Computed values

Cs2RhCl3I3 (R3m) by DFT (PBE) -> mass per unit volume 4.041 g cm⁻³, average distance from each atom to its closest neighbor 2.800 Å, unit-cell parameter a 7.896 Å, Rh-site bond length averaged over the 6 nearest neighbours 2.529 Å
wurtzite aluminum nitride by DFT (PBE) -> mass per unit volume 3.197 g cm⁻³, average distance from each atom to its closest neighbor 1.903 Å, unit-cell parameter a 3.130 Å, c-axis lattice parameter 5.018 Å, N-site bond length averaged over the 4 nearest neighbours 1.906 Å [measured: density = 3.25 g/cm³ (wurtzite, 300 K), a = 3.11, c = 4.98 Å (wurtzite, 298 K, ultrafine powder, X-ray diffraction)]
gamma-silicon nitride (Fd-3m, No. 227) by DFT-LDA -> mass per unit volume 4.091 g cm⁻³, average distance from each atom to its closest neighbor 1.794 Å, unit-cell parameter a 7.694 Å, minimum nearest-neighbour distance for Si 1.765 Å [measured: density = 3.93 g/cm³ (cubic spinel, approximate, high-pressure phase metastable at ambient pressure), a = 7.734 Å (γ (cubic spinel), synchrotron radiation)]
orthorhombic SnHfS4 (Cmmm, No. 65) by DFT (PBEsol) -> mass per unit volume 5.235 g cm⁻³, average distance from each atom to its closest neighbor 2.498 Å, unit-cell parameter a 8.452 Å, unit-cell parameter b 8.591 Å, c-axis lattice parameter 3.717 Å, S-site bond length averaged over the 3 nearest neighbours 2.529 Å
B2 MnPd (Pm-3m) by r2SCAN meta-GGA (remark: not the ground state) -> mass per unit volume 8.882 g cm⁻³, average distance from each atom to its closest neighbor 2.696 Å, unit-cell parameter a 3.113 Å, Mn-site bond length averaged over the 8 nearest neighbours 2.696 Å [measured: a = 3.16 Å (β, CsCl type, approximate)]
cubic PbTiO3 (Pm-3m), started as Pmmm by DFT (PBEsol) -> mass per unit volume 8.345 g cm⁻³, average distance from each atom to its closest neighbor 2.123 Å, unit-cell parameter a 3.921 Å, minimum nearest-neighbour distance for Pb 2.773 Å [measured: a = 3.96 Å (cubic perovskite); PbTiO3 (macedonite, tetragonal, P4mm): density = 7.82 g/cm³ (natural mineral)]
orthorhombic WMoN2 (Pnnm, No. 58) by DFT-LDA (remark: doubtful: the cells may differ in a second way, such as a distortion that only some of them made, so their differences needn't come from the stated change) -> mass per unit volume 13.10 g cm⁻³, average distance from each atom to its closest neighbor 2.155 Å
rhombohedral Zr5CN4 (R-3m, No. 166) by DFT (PBE) -> mass per unit volume 7.055 g cm⁻³, average distance from each atom to its closest neighbor 2.300 Å, unit-cell parameter a 3.271 Å, c-axis lattice parameter 39.95 Å, Zr-site bond length averaged over the 6 nearest neighbours 2.311 Å
trigonal In2Al2PSb3 (P3m1, No. 156) by DFT (PBEsol) -> mass per unit volume 4.783 g cm⁻³, average distance from each atom to its closest neighbor 2.602 Å, unit-cell parameter a 4.359 Å, c-axis lattice parameter 14.34 Å, Al-site bond length averaged over the 4 nearest neighbours 2.634 Å
InAu2N (P4/mmm) by DFT (PBEsol) -> mass per unit volume 9.736 g cm⁻³, average distance from each atom to its closest neighbor 2.203 Å, unit-cell parameter a 4.139 Å, c-axis lattice parameter 5.205 Å, In-site bond length averaged over the 2 nearest neighbours 2.602 Å
AuCu3-type YPt3 by DFT (PBEsol) -> mass per unit volume 16.71 g cm⁻³, average distance from each atom to its closest neighbor 2.872 Å, unit-cell parameter a 4.061 Å, Y-site bond length averaged over the 12 nearest neighbours 2.872 Å [measured: a = 4.076 Å (diffraction)]
anatase HfO2 (I41/amd) by DFT (PBEsol) -> mass per unit volume 8.467 g cm⁻³, average distance from each atom to its closest neighbor 2.048 Å, unit-cell parameter a 3.973 Å, c-axis lattice parameter 10.46 Å, Hf-site bond length averaged over the 6 nearest neighbours 2.071 Å [measured: HfO2 (phase not stated): density = 10.108 g/cm³ (X-ray diffraction)]
Li2AsTaO6 (R3) by DFT (PBE) -> mass per unit volume 5.634 g cm⁻³, average distance from each atom to its closest neighbor 1.926 Å, unit-cell parameter a 5.106 Å, c-axis lattice parameter 14.32 Å, As-site bond length averaged over the 6 nearest neighbours 1.881 Å
orthorhombic Zr3HfO8 (Amm2, No. 38) by DFT (PBEsol) -> mass per unit volume 7.285 g cm⁻³, average distance from each atom to its closest neighbor 2.071 Å, unit-cell parameter a 3.579 Å, unit-cell parameter b 7.155 Å, c-axis lattice parameter 10.33 Å, Hf-site bond length averaged over the 4 nearest neighbours 2.062 Å
rock-salt InN (Fm-3m) by DFT (PBEsol) -> mass per unit volume 8.523 g cm⁻³, average distance from each atom to its closest neighbor 2.324 Å, unit-cell parameter a 4.648 Å, N-site bond length averaged over the 8 nearest neighbours 2.565 Å [measured: InN (P63mc): density = 6.88 g/cm³]
orthorhombic InAl5Sb6 (Pmm2, No. 25) by DFT (PBEsol) -> mass per unit volume 4.522 g cm⁻³, average distance from each atom to its closest neighbor 2.675 Å, unit-cell parameter a 4.398 Å, unit-cell parameter b 13.20 Å, c-axis lattice parameter 6.200 Å, Sb-site bond length averaged over the 4 nearest neighbours 2.692 Å
tetragonal Sr2PbRuO6 (I4/m, No. 87) by DFT (PBE) -> mass per unit volume 6.642 g cm⁻³, average distance from each atom to its closest neighbor 2.131 Å, unit-cell parameter a 5.797 Å, c-axis lattice parameter 8.621 Å, Pb-site bond length averaged over the 6 nearest neighbours 2.321 Å
hexagonal manganese diboride (MnB2) (P6/mmm, No. 191) by DFT (PBEsol) (remark: not the ground state) -> mass per unit volume 5.730 g cm⁻³, average distance from each atom to its closest neighbor 1.894 Å, unit-cell parameter a 2.976 Å, c-axis lattice parameter 2.893 Å, Mn-site bond length averaged over the 12 nearest neighbours 2.246 Å [measured: density = 5.3 g/cm³ (hexagonal, 298 K), a = 3.009, c = 3.039 Å]
cubic LaZn (Pm-3m, No. 221) by DFT (PBEsol) -> mass per unit volume 6.755 g cm⁻³, average distance from each atom to its closest neighbor 3.195 Å, unit-cell parameter a 3.689 Å, La-site bond length averaged over the 8 nearest neighbours 3.195 Å [measured: a = 3.76 Å (B2)]
Zn3AsSb (Pm-3m) by DFT (PBEsol) -> mass per unit volume 5.983 g cm⁻³, average distance from each atom to its closest neighbor 2.587 Å, unit-cell parameter a 4.777 Å, Zn-site bond length averaged over the 2 nearest neighbours 2.389 Å
orthorhombic Al2AsSb (Pmm2, No. 25) by r2SCAN meta-GGA -> mass per unit volume 3.996 g cm⁻³, average distance from each atom to its closest neighbor 2.546 Å, unit-cell parameter a 4.195 Å, unit-cell parameter b 4.195 Å, c-axis lattice parameter 17.75 Å, Al-site bond length averaged over the 4 nearest neighbours 2.569 Å
monoclinic In3Ag5O4 (C2/m, No. 12) by DFT (PBE) -> mass per unit volume 6.430 g cm⁻³, average distance from each atom to its closest neighbor 2.151 Å, unit-cell parameter a 8.070 Å, unit-cell parameter b 6.360 Å, c-axis lattice parameter 9.628 Å, ∠(a, c) of the conventional cell 97.82 °
hexagonal NiPd (P-6m2, No. 187) by DFT (PBEsol) -> mass per unit volume 10.75 g cm⁻³, average distance from each atom to its closest neighbor 2.591 Å, unit-cell parameter a 2.655 Å, c-axis lattice parameter 4.177 Å, Pd-site bond length averaged over the 12 nearest neighbours 2.623 Å
WSeTe (P3m1) by PBE+D3(BJ) -> mass per unit volume 9.832 g cm⁻³, average distance from each atom to its closest neighbor 2.618 Å, unit-cell parameter a 3.387 Å, c-axis lattice parameter 26.55 Å, W-site bond length averaged over the 6 nearest neighbours 2.632 Å
half-Heusler LiAuSb, +1.5% [110] uniaxial strain by DFT-LDA -> mass per unit volume 8.788 g cm⁻³, average distance from each atom to its closest neighbor 2.711 Å, shortest bond length from Sb to its first coordination sphere 2.709 Å, maximum distance from Sb to its first-shell neighbors 2.719 Å, average Poisson strain -0.643 %
tetragonal Fe3Ni2Co3Ga2 (P4mm, No. 99) by DFT (PBE) -> mass per unit volume 8.457 g cm⁻³, average distance from each atom to its closest neighbor 2.467 Å, unit-cell parameter a 2.906 Å, c-axis lattice parameter 13.97 Å, Ni-site bond length averaged over the 14 nearest neighbours 2.656 Å
rhombohedral Hf3Si3N8 (R-3m, No. 166) by DFT (PBEsol) -> mass per unit volume 8.093 g cm⁻³, average distance from each atom to its closest neighbor 1.889 Å, unit-cell parameter a 5.976 Å, c-axis lattice parameter 14.57 Å, average Si-site bond length (first coordination sphere) 1.911 Å
tetragonal lanthanum oxyfluoride (P4/nmm, No. 129) by DFT (PBE) -> mass per unit volume 5.899 g cm⁻³, average distance from each atom to its closest neighbor 2.386 Å, unit-cell parameter a 4.033 Å, c-axis lattice parameter 6.018 Å, F-site bond length averaged over the 18 nearest neighbours 3.298 Å [measured: a = 4.091, c = 5.837 Å (γ, tetragonal PbFCl type); LaOF (CaF2 type, Fm-3m): density = 6 g/cm³ (X-ray density from lattice constants, X-ray diffraction)]
orthorhombic SnSO5 (Pnma, No. 62) by DFT (PBE) -> mass per unit volume 3.509 g cm⁻³, average distance from each atom to its closest neighbor 1.603 Å, unit-cell parameter a 11.70 Å, unit-cell parameter b 5.434 Å, c-axis lattice parameter 6.869 Å, Sn-site bond length averaged over the 6 nearest neighbours 2.068 Å
NiAg2 (Immm) by DFT (PBEsol) -> mass per unit volume 10.47 g cm⁻³, average distance from each atom to its closest neighbor 2.688 Å, unit-cell parameter a 2.769 Å, unit-cell parameter b 3.730 Å, c-axis lattice parameter 8.423 Å, Ag-site bond length averaged over the 12 nearest neighbours 2.744 Å
tetragonal CrMoO6 (P4/n, No. 85) by DFT (PBE) (remark: doubtful) -> mass per unit volume 3.432 g cm⁻³, average distance from each atom to its closest neighbor 1.714 Å, unit-cell parameter a 4.928 Å, c-axis lattice parameter 9.721 Å, Cr-site bond length averaged over the 5 nearest neighbours 1.753 Å
tetragonal Re3Mn3In2C2 (P-4m2, No. 115) by DFT (PBEsol) (remark: not the ground state) -> mass per unit volume 12.50 g cm⁻³, average distance from each atom to its closest neighbor 2.155 Å, unit-cell parameter a 4.030 Å, c-axis lattice parameter 7.989 Å